[r2SCAN] HfZr2Al4C6 [R-3m, No. 166]: V/N = 12 Å³/atom
[r²SCAN+U+rVV10] CsSrMnCl6 [C2]: V/N = 34 Å³/atom
[r2SCAN] CaGaNbO5 [C2/c, No. 15]: V/N = 13 Å³/atom
[r2SCAN] Sc6O5N [C2/m, No. 12]: V/N = 11 Å³/atom
[r2SCAN] Rh5Al2Si [Pbam, No. 55]: V/N = 13 Å³/atom
[r2SCAN] Sr3Pd4In4 [Immm, No. 71]: V/N = 24 Å³/atom
[r2SCAN] RbWSbO6 [Ima2, No. 46]: V/N = 15 Å³/atom
[r²SCAN+rVV10] C2H10O3S [P21/c, No. 14]: V/N = 9 Å³/atom; vs lab value: volume = 9.62 Å³/atom (175 K, diffraction)
[r2SCAN] SrLa2Zn3 [P4/mmm]: V/N = 27 Å³/atom
[r2SCAN] Ag2CuZnCl6 [P1, No. 1]: V/N = 24 Å³/atom
[r2SCAN] CuAu4Ga [Cmmm]: V/N = 16 Å³/atom
[r2SCAN] Li3Y2PaS6 [C2/m, No. 12]: V/N = 20 Å³/atom